Compound	Space group	System	Method	Remark	Result	experiment
RuWMoO8	Cm, monoclinic	-	LDA	-	D(E) averaged from about 0.4 eV below to about 0.4 eV above EF 0.251 states/eV per atom	-
β-CuCNS	R3m, rhombohedral	uniaxial [11-20] strain of -1.6%	HSE	-	average volume per atom 17.8 Å³ per atom	unstrained CuCNS (Pbca): volume 16.53 Å³/atom (diffraction)
La2ScAlO6	P-6m2	-	GGA-PBEsol	-	heat of formation -3.01 eV atom⁻¹	-
Hg2CdO3	Cmc21, orthorhombic	-	GGA-PBEsol	-	heat of formation -0.50 eV atom⁻¹	-
Pd7Ag	Fm-3m	-	HSE	-	K0 160 GPa	-
C7H6FN3O4S2	P1, triclinic	+2.4% biaxial strain in (001), no Poisson relaxation	r²SCAN+D3(BJ)	doubtful	average electron effective mass 6.90 m_0	-
InGeTe3	P-31m	+1% biaxial strain in the (0001) plane	N12-SX	-	calculated E_gap 0.99 eV	-
SrScAlSe4	P4/nbm, tetragonal	-	HSE	-	average volume per atom 28.8 Å³ per atom	-